DFT results

Crystal & Symmetry & System & Method & Remark & Result & measured \\
\hline
Ce$_{2}$Ru$_{3}$Ir$_{3}$B$_{4}$(0 1 1) slab & P2/m, monoclinic & - & r²SCAN & - & surface energy γ 2.3 J m-2 & - \\
Cu$_{3}$SiO$_{4}$ & Cccm, orthorhombic & - & r2SCAN+U+rVV10 & - & maximum local magnetic moment 0.68 Bohr magnetons; spontaneous magnetization 0.00 T; energy of the lowest non-ferromagnetic order relative to the ferromagnetic state -18 meV per magnetic atom & - \\
TaNbSe$_{3}$ & P2$_{1}$/m, monoclinic & - & r²SCAN & - & shear modulus G 45 GPa; tensile modulus 111 GPa & - \\
Mg2Ge3O8 & C2/m & - & G0W0 with the Bethe-Salpeter equation (from r2SCAN) & - & lowest zero-momentum exciton energy E$_{X}$ (G0W0/BSE) 6.16 eV; calculated exciton binding energy E$_{b}$ accounted for in the optical band gap 0.46 eV & - \\
Sr4Pd5Zn3 & P-6m2 & interstitial S & r²SCAN & - & change in total magnetization of the cell upon insertion of one S atom 0.00 Bohr magnetons & - \\
perovskite ScCrO$_{3}$ & - & - & r2SCAN+U+rVV10 & - & volume per atom 10 Å^3/atom & - \\
YAlS3 & Ama2 & - & r2SCAN+rVV10 & - & volume per atom 25 Å^3/atom & - \\
PbSc2S4 & Pnma & - & r²SCAN & - & volume per atom 22 Å^3/atom & volume 21.40 Å³/atom (diffraction) \\
La4AuTe3 & No. 221 & - & r2SCAN+rVV10 & - & volume per atom 33 Å^3/atom & - \\
Ag6ZnAl & P-6m2 & (0001) surface & r²SCAN & - & energy of hydrogen adsorption with the regularized-restored SCAN (r²SCAN) functional 0.05 eV; energy of oxygen adsorption with the regularized-restored SCAN (r²SCAN) functional -0.15 eV; r2SCAN adsorption energy of H relative to that of O 0.20 eV & - \\
orthoferrite TbFeO$_{3}$ & - & - & r2SCANh & 4f levels left out & r²SCANh bandgap E$_{g}$ 3.07 eV; minimum direct gap minus fundamental gap from r2SCANh 0.00 eV & - \\
Mg4ZnS5 & I-4m2 & - & HSE & - & calculated minimum direct band gap 4.15 eV & - \\
ZrRhSb(1 1 0) slab & F$\bar{4}$3m, cubic & - & r²SCAN & - & surface energy γ 1.7 J m-2 & - \\
K$_{3}$Zn$_{2}$O$_{4}$ & C2/c, monoclinic & - & HSE & - & calculated VBM–CBM gap 0.0 eV & - \\
Ba$_{3}$PtGa$_{2}$ & C2/c, monoclinic & - & r²SCAN & - & E$_{f}$ -0.6 eV atom⁻¹ & - \\
Zr6CoAl2 & P-62m & compare: mixture & PBEsol against the same mixture relaxed again & - & E(compound) − E(competing-phase mixture) in PBEsol -15 meV atom⁻¹ & - \\
Ag$_{16}$In$_{8}$B$_{8}$OS$_{31}$ & P1, triclinic & - & HSE & - & E$_{f}$ -0.5 eV atom⁻¹ & - \\
SmTl$_{3}$ & Pm$\bar{3}$m, cubic & - & r²SCAN & - & mass density 11.72 g/cc; energy relative to the most stable decomposition products -50 meV atom⁻¹; N(E$_{F}$) 0.47 per eV per atom & - \\
Fe$_{53}$Ni & R32, rhombohedral & - & r²SCAN & - & magnetic moment per atom 2.7 μB per atom & - \\
Cu$_{2}$In$_{2}$SeS$_{3}$ & C2, monoclinic & - & an optimally tuned hybrid with spin-orbit coupling & - & calculated VBM–CBM gap 1.1 eV & CuInS1.5Se0.5 (alloy, I-42d): band gap 1.3 eV (film, spray pyrolysis) \\
Th$_{2}$MgGe$_{2}$ & P4/mbm, tetragonal & - & r²SCAN & - & E$_{f}$ -0.7 eV atom⁻¹ & - \\
Rh$_{3}$Sn$_{2}$Si(0 0 1) slab & P1, triclinic & - & RPBE & - & E$_{ad}$ of H using RPBE -0.01 eV; E$_{ad}$ of O using RPBE 0.37 eV; ΔE_H* − ΔE_O* (RPBE) -0.39 eV & - \\
SrNi$_{4}$O$_{8}$(0001) slab & R$\bar{3}$m, rhombohedral & - & r2SCAN+U & - & ionization potential 2.6 eV & - \\
Cu$_{8}$Au(1 0 1) slab & I4/mmm, tetragonal & - & r²SCAN & - & electron work function 4.5 eV & - \\